Simulation summary

PBE predicts that TaCu3Se3S (space group R3m) (+1% (11-20) biaxial strain) has a calculated lowest direct bandgap of 2.089 eV.
r2SCAN predicts that TiZr3O6Te2 (space group Pm) (lattice parameters set to Zr3TiO6Se2 values) (remark: doubtful: the gap is so narrow that the bands may be crossed or inverted) has a calculated lowest direct bandgap of 0.347 eV.
B3LYP predicts that wurtzite InN has a calculated lowest direct bandgap of 1.117 eV. As measured, InN (P63mc) has a band gap of 0.7 eV (photoluminescence).
rev-vdW-DF2 gives hexagonal Ge2Sb2Te5 (ε_[1-100] = -1%, uniaxial) a calculated lowest direct bandgap of 0.260 eV. Experiment gives unstrained Ge2Sb2Te5 (hexagonal, P-3m1) an optical gap of 0.5 eV.
GW (G₀W₀@PBEsol) gives orthorhombic GeSe a calculated lowest direct bandgap of 1.174 eV. Experiment gives it a smallest direct gap of 1.15 eV (single crystal, room-temperature absorption).
TPSS gives AlGa2As3 (space group I-4m2) (ε_[110] = +1%, uniaxial) a calculated lowest direct bandgap of 0.866 eV.
HSE06 predicts that cubic TiSrO3 (+2% (001) biaxial strain) has a calculated lowest direct bandgap of 3.457 eV. When unstrained TiSrO3 (Pm-3m) is measured, the smallest direct gap is 3.74 eV (photoelectrolysis quantum efficiency).
HSEsol gives rutile SnO2 (space group P4_2/mnm) a calculated lowest direct bandgap of 2.690 eV. Measurements on it find a band gap of 3.6 eV (300 K, optical).
RPBE gives BCT-ZnO a calculated lowest direct bandgap of 0.985 eV. In experiments on ZnO (P63mc), the band gap is 3.2 eV (bulk).
PBE+SOC gives AlInSb2 (space group P-4m2) (remark: doubtful: the gap is so narrow that the bands may be crossed or inverted) a calculated lowest direct bandgap of 0.046 eV.
PBE+D3(BJ) predicts that ZnS (space group P3m1) has a calculated lowest direct bandgap of 2.167 eV. In experiments on ZnS (sphalerite, F-43m), the band gap is 3.7 eV (0 K).
HSE06@PBE gives Be2RbBO3F2 (space group R32) a calculated lowest direct bandgap of 7.907 eV. In the lab, it shows an optical gap of 8.18 eV (UV absorption edge).
PBE predicts that BaTiO3 (space group Amm2) (+3% uniaxial strain along [010]) has a calculated lowest direct bandgap of 3.155 eV. Experiment gives unstrained BaTiO3 (P4mm) a smallest direct gap of 3.05 eV (298 K, optical absorption).
revPBE+D3 predicts that Al2BaB2O7 (space group R32) has a calculated lowest direct bandgap of 5.047 eV. Measurements on Al2BaB2O7 (R32) find an optical gap of 6.19 eV.
GFN1-xTB (tight binding) predicts that MoWS4 (space group P-3m1) (remark: doubtful: it relaxed to a cell whose proportions differ from the given one's by over 8%) has a calculated lowest direct bandgap of 0.988 eV. In experiments on Mo0.5W0.5S2 (alloy, 2H, P63/mmc), the smallest direct gap is 1.94 eV (80 K, reflectance spectroscopy).
HSE06@PBE gives Cd3PbSe2Te2 (space group Cm) a calculated lowest direct bandgap of 1.942 eV.